{"formula": "GeSSe", "case": "atomically thin sheet, -3% biaxial strain in its plane", "xc": "HSE06", "remark": "doubtful: the step to a band edge, which was taken from another method's bands, may not hold here", "EA [eV]": 5.49}
{"formula": "Ge4SeS3", "sg": "Pm-3m", "xc": "r2SCAN", "theoretical bandgap [eV]": 0.00}
{"formula": "alpha-germanium telluride", "sg": "R3m", "xc": "LDA", "softest optical mode frequency at q = 0 (negative if unstable) [cm^-1]": 81.95}
{"formula": "Co2Cu3Ag8O10", "sg": "Cm", "xc": "PBE+U", "magnetic moment per atom [μB/atom]": 0.00}
{"formula": "GaAl5N6", "sg": "P3m1", "xc": "HSE06@PBE", "theoretical bandgap [eV]": 4.83}
{"formula": "Ga6SbAs5", "sg": "P3m1", "xc": "GFN1-xTB (tight binding)", "cell volume per atom [Å^3/atom]": 24.9}
{"formula": "Sn3TiS8", "sg": "R-3m", "case": "+2% uniaxial strain along [1-100]", "xc": "GLLB-SC", "theoretical direct gap Eg,dir [eV]": 1.455}
{"formula": "cadmium chloride", "sg": "R-3m", "case": "-0.75% biaxial strain in the (0001) plane", "lab value": "unstrained CdCl2 (R-3m): volume = 24.94 Å³/atom (diffraction)", "xc": "LDA", "cell volume per atom [Å^3/atom]": 23.3}
{"formula": "MoTa5N6", "sg": "P-6m2", "case": "+2.4% biaxial strain in the (0001) plane", "xc": "PET-MAD-S 1.6 (machine-learned potential)", "cell volume per atom [Å^3/atom]": 11.1}
{"formula": "ZnHgBr4", "case": "sheet, +3.6% biaxial strain in its plane", "xc": "PBE", "E_strained − E_unstrained [meV/atom]": 13.82, "average in-plane stress (tensile positive) [N/m]": 1.257}
{"formula": "ZrSc2As2Se2", "sg": "Pmmm", "xc": "PET-OMAD-S (machine-learned potential)", "formation energy from the elements [eV per atom]": -1.29}
{"formula": "perovskite sodium zinc fluoride", "xc": "r2SCAN", "me* [m_0]": 0.50}
{"formula": "TaSi3C2Ge2", "sg": "Pm", "case": "at 20 GPa", "xc": "r2SCAN", "ρ [g cm⁻³]": 7.437, "mean nearest-neighbor separation [Å]": 2.031, "Ta-site bond distance averaged over the first neighbor shell [Å]": 2.323}
{"formula": "Ti2NbZrO8", "sg": "C222", "xc": "PBE", "cell volume per atom [Å^3/atom]": 12.9}
{"formula": "B2 HgCa", "lab value": "formation enthalpy = -114 kJ/mol, or -0.589 eV/atom (298 K, Knudsen effusion mass spectrometry)", "xc": "PBE", "formation energy from the elements [eV per atom]": -0.57}
{"formula": "Ge2SSe", "sg": "Pm", "lab value": "Ge2SSe (alloy, Pnma): band gap = 1.28 eV (optical absorption)", "xc": "HSE06@PBE", "theoretical bandgap [eV]": 1.58}